DFT results

formula & symmetry & functional & remark & result & measured \\
\hline
SrIn2Ge6As2 & P-3m1 & r2SCAN meta-GGA & - & computed band gap 0.00 eV & - \\
lithium niobium oxide Li$_3$NbO$_4$ & P4$_1$22 & r2SCAN meta-GGA & - & cell volume per atom 9.3 Å^3/atom & Li3NbO4 (C2/m): volume 9.39 Å³/atom (20 K, diffraction) \\
bixbyite Ti2O3 & Ia-3 & HSE06 hybrid DFT & - & enthalpy of formation -3.08 eV atom⁻¹ & Ti2O3 (β, R-3c): formation enthalpy -1520.9 kJ/mol (298 K) \\
BaNi2TiO6 & C2/m & r2SCAN+U & - & largest atomic magnetic moment 1.72 μB; magnetic polarization J 0.05 T; modulus of the electron spin polarization P(E$_F$) 100 %; lowest energy among non-FM spin configurations, referenced to FM -36 meV per magnetic atom & - \\
GdNbSiN$_4$ & P2$_1$/c & r2SCAN meta-GGA & - & largest atomic magnetic moment 6.88 μB; magnetic polarization J 0.00 T; lowest energy among non-FM spin configurations, referenced to FM -2 meV per magnetic atom & - \\
Cs2MnInF6 & P42/mmc & r2SCAN meta-GGA & - & enthalpy of formation -2.82 eV atom⁻¹ & - \\
iron rhodium antimonide FeRhSb & F$\bar{4}$3m & r2SCAN meta-GGA & - & ρ 8.44 g/cm^3; decomposition energy (negative if stable) 123 meV/atom; cohesive energy of the solid 4.45 eV atom⁻¹; electronic density of states at the Fermi level N(E$_F$) 0.39 per eV per atom & - \\
CrAuAl$_2$ intermetallic & P$\bar{3}$m1 & r2SCAN meta-GGA & - & cell volume per atom 16.7 Å^3/atom & - \\
Mg$_{12}$Co$_3$Ru$_5$ intermetallic & R3 & r2SCAN meta-GGA & - & cell volume per atom 16.2 Å^3/atom & - \\
strontium indium tungsten telluride SrIn$_2$WTe$_6$ & P$\bar{3}$m1 & r2SCAN meta-GGA & the magnetic order is undecided & net magnetic moment μ 0.20 μB/atom & - \\
titanium oxide TiO$_2$ & Pnma & r2SCAN meta-GGA & - & cell volume per atom 16.4 Å^3/atom & TiO2 (P42/mnm): volume 10.41 Å³/atom (diffraction) \\
MgNi5As4 & P-3m1 & r2SCAN+rVV10 & - & net magnetic moment μ 0.00 μB/atom & - \\
TiTa$_2$Co$_9$ intermetallic & P$\bar{3}$m1 & r2SCAN meta-GGA & - & net magnetic moment μ 0.54 μB/atom & - \\
FeNi intermetallic & R$\bar{3}$m & r2SCAN meta-GGA & - & ρ 8.48 g/cm^3; decomposition energy (negative if stable) 107 meV/atom; cohesive energy of the solid 4.66 eV atom⁻¹; electronic density of states at the Fermi level N(E$_F$) 0.92 per eV per atom & FeNi (tetrataenite, P4/mmm): density 8.28 g/cm³ \\
iron molybdenum oxide Fe$_2$MoO$_6$ & R3m & r2SCAN meta-GGA & - & shear modulus G 35 GPa; Young modulus 93 GPa & - \\
scandium hafnium nitride ScHf$_3$N$_5$ & R$\bar{3}$m & r2SCAN meta-GGA & - & ρ 9.43 g/cm^3; decomposition energy (negative if stable) 46 meV/atom; cohesive energy of the solid 7.13 eV atom⁻¹ & - \\